Formula, Symmetry, Theory, Remark, Result, expt.
rhombohedral COS, R3m, rVV10, -, isotropic shear modulus μ (Hill approximation) 4.39 GPa; Young's modulus (Voigt–Reuss–Hill average) 11.29 GPa; C11 12.96 GPa; C12 6.34 GPa; C13 1.80 GPa, -
tetragonal BaLi4GeSi2, P4/mmm, SevenNet-0 (machine-learned potential), doubtful: it relaxed to a cell whose proportions differ from the given one's by over 8%, isotropic shear modulus μ (Hill approximation) 10.68 GPa; Young's modulus (Voigt–Reuss–Hill average) 28.00 GPa; C11 54.35 GPa; C12 5.29 GPa; C13 13.42 GPa; C33 48.99 GPa, -
HfCuGa, P-62m, MACE-MPA-0 (machine-learned potential), -, isotropic shear modulus μ (Hill approximation) 56.59 GPa; Young's modulus (Voigt–Reuss–Hill average) 147.4 GPa; C11 188.1 GPa; C12 72.69 GPa; C13 107.2 GPa; C33 167.1 GPa, -
CsSrSb, P63/mmc, LDA, -, isotropic shear modulus μ (Hill approximation) 21.06 GPa; Young's modulus (Voigt–Reuss–Hill average) 51.00 GPa; C11 59.59 GPa; C12 20.18 GPa; C13 15.31 GPa, -
orthorhombic MoCo6Ti5, Cmmm, PET-OMat-S (machine-learned potential), -, isotropic shear modulus μ (Hill approximation) 65.16 GPa; Young's modulus (Voigt–Reuss–Hill average) 172.4 GPa; Hill-averaged Poisson ratio 0.323; polycrystalline longitudinal sound velocity 5.896 km s⁻¹; vt (polycrystal) 3.017 km s⁻¹; elastic-constant Debye temperature TD 424.5 K, -
VCo2Sn, Fm-3m, r²SCAN, doubtful: this method may have relaxed the cell to another structure than the given one, isotropic shear modulus μ (Hill approximation) 66.26 GPa; Young's modulus (Voigt–Reuss–Hill average) 178.2 GPa, -
tetragonal Ni2CdZn2Se5, I-4m2, PET-OMat-S (machine-learned potential), -, isotropic shear modulus μ (Hill approximation) 16.52 GPa; Young's modulus (Voigt–Reuss–Hill average) 45.48 GPa; C11 97.89 GPa; C12 39.57 GPa; C13 52.06 GPa; C33 73.18 GPa, -
monoclinic Mg3CdZn2Te6, Cm, PET-MAD-S 1.6 (machine-learned potential), -, isotropic shear modulus μ (Hill approximation) 14.05 GPa; Young's modulus (Voigt–Reuss–Hill average) 37.63 GPa; Hill-averaged Poisson ratio 0.339; polycrystalline longitudinal sound velocity 3.520 km s⁻¹; vt (polycrystal) 1.737 km s⁻¹; elastic-constant Debye temperature TD 182.6 K, -
Ruddlesden-Popper Ba2SnO4, I4/mmm, PET-OMAD-S (machine-learned potential), -, isotropic shear modulus μ (Hill approximation) 51.92 GPa; Young's modulus (Voigt–Reuss–Hill average) 133.5 GPa; C11 187.4 GPa; C12 49.92 GPa; C13 67.31 GPa; C33 193.4 GPa, -
trigonal MoVGaC, P-3m1, PET-OMat-S (machine-learned potential), -, isotropic shear modulus μ (Hill approximation) 104.3 GPa; Young's modulus (Voigt–Reuss–Hill average) 259.1 GPa; C11 279.8 GPa; C12 75.03 GPa; C13 128.5 GPa; C33 289.2 GPa, -
tetragonal V4MnIr5, P4/mmm, MACE-MPA-0 (machine-learned potential), -, isotropic shear modulus μ (Hill approximation) 112.3 GPa; Young's modulus (Voigt–Reuss–Hill average) 289.6 GPa; C11 410.6 GPa; C12 70.21 GPa; C13 180.7 GPa; C33 404.2 GPa, -
Co2Fe5Pd3, P2/m, SevenNet-l3i5 (machine-learned potential), -, isotropic shear modulus μ (Hill approximation) 44.53 GPa; Young's modulus (Voigt–Reuss–Hill average) 121.4 GPa; Hill-averaged Poisson ratio 0.363; polycrystalline longitudinal sound velocity 4.753 km s⁻¹; vt (polycrystal) 2.206 km s⁻¹; elastic-constant Debye temperature TD 314.6 K, -
La2CCl2, P-3m1, MACE-MPA-0+D3(BJ) (machine-learned potential), -, isotropic shear modulus μ (Hill approximation) 15.24 GPa; Young's modulus (Voigt–Reuss–Hill average) 39.61 GPa; C11 70.20 GPa; C12 41.10 GPa; C13 16.73 GPa; C33 36.35 GPa, -
fcc Co, -, MEAM (force field), -, isotropic shear modulus μ (Hill approximation) 88.34 GPa; Young's modulus (Voigt–Reuss–Hill average) 230.2 GPa; C11 279.3 GPa; C12 152.3 GPa; C44 110.2 GPa; Hill-averaged Poisson ratio 0.303, "Young's modulus 199.7 GPa (β (fcc), 298 K), C11 225 GPa (298 K), C12 160 GPa (298 K), C44 92 GPa (298 K), Poisson's ratio 0.337 (β (fcc), 298 K); Co (P63/mmc): shear modulus 76.5 GPa"
rhombohedral Zr5Al2Si3, R-3m, PET-OMat-S (machine-learned potential), -, isotropic shear modulus μ (Hill approximation) 27.07 GPa; Young's modulus (Voigt–Reuss–Hill average) 74.01 GPa; C11 106.3 GPa; C12 86.12 GPa; C13 78.63 GPa; C33 138.5 GPa, -
Y3AsOS2, C2/m, MACE-MPA-0 (machine-learned potential), -, isotropic shear modulus μ (Hill approximation) 36.62 GPa; Young's modulus (Voigt–Reuss–Hill average) 92.68 GPa; Hill-averaged Poisson ratio 0.265; polycrystalline longitudinal sound velocity 5.036 km s⁻¹; vt (polycrystal) 2.846 km s⁻¹; elastic-constant Debye temperature TD 335.7 K, -
Pt2SiSn, Fdd2, MACE-MPA-0 (machine-learned potential), doubtful: it relaxed to a cell whose proportions differ from the given one's by over 8%, isotropic shear modulus μ (Hill approximation) 25.41 GPa; Young's modulus (Voigt–Reuss–Hill average) 71.70 GPa; Hill-averaged Poisson ratio 0.411; polycrystalline longitudinal sound velocity 3.671 km s⁻¹; vt (polycrystal) 1.428 km s⁻¹; elastic-constant Debye temperature TD 184.3 K, -
cubic TiTa15, Pm-3m, PET-OMat-S (machine-learned potential), -, isotropic shear modulus μ (Hill approximation) 32.35 GPa; Young's modulus (Voigt–Reuss–Hill average) 91.61 GPa; C11 216.9 GPa; C12 164.1 GPa; C44 37.08 GPa; Hill-averaged Poisson ratio 0.416, -
orthorhombic CeNi, Cmcm, MACE-MPA-0 (machine-learned potential), doubtful: it relaxed to a cell whose proportions differ from the given one's by over 8%, isotropic shear modulus μ (Hill approximation) 9.57 GPa; Young's modulus (Voigt–Reuss–Hill average) 27.15 GPa; Hill-averaged Poisson ratio 0.418; polycrystalline longitudinal sound velocity 2.906 km s⁻¹; vt (polycrystal) 1.090 km s⁻¹; elastic-constant Debye temperature TD 134.6 K, -
monoclinic CoPtNi4, C2/m, MACE-MPA-0 (machine-learned potential), -, isotropic shear modulus μ (Hill approximation) 100.2 GPa; Young's modulus (Voigt–Reuss–Hill average) 260.9 GPa; Hill-averaged Poisson ratio 0.301; polycrystalline longitudinal sound velocity 5.552 km s⁻¹; vt (polycrystal) 2.961 km s⁻¹; elastic-constant Debye temperature TD 432.2 K, -
PrRhNiPbSb, P4/nmm, PET-OMat-S (machine-learned potential), -, isotropic shear modulus μ (Hill approximation) 32.68 GPa; Young's modulus (Voigt–Reuss–Hill average) 88.04 GPa; C11 133.7 GPa; C12 63.92 GPa; C13 84.56 GPa; C33 131.6 GPa, -
cubic PuGe3, Pm-3m, MACE-MPA-0 (machine-learned potential), not the ground state, isotropic shear modulus μ (Hill approximation) 39.86 GPa; Young's modulus (Voigt–Reuss–Hill average) 103.2 GPa; C11 125.1 GPa; C12 62.52 GPa; C44 46.88 GPa; Hill-averaged Poisson ratio 0.294, -
orthorhombic Fe3Pd, Immm, EAM (force field), -, isotropic shear modulus μ (Hill approximation) 68.74 GPa; Young's modulus (Voigt–Reuss–Hill average) 183.1 GPa; Hill-averaged Poisson ratio 0.332; polycrystalline longitudinal sound velocity 5.435 km s⁻¹; vt (polycrystal) 2.726 km s⁻¹; elastic-constant Debye temperature TD 394.4 K, -
hexagonal LaLiGa, P63/mmc, PET-OMAD-S (machine-learned potential), -, isotropic shear modulus μ (Hill approximation) 17.37 GPa; Young's modulus (Voigt–Reuss–Hill average) 45.80 GPa; C11 82.25 GPa; C12 31.79 GPa; C13 25.33 GPa; C33 57.23 GPa, -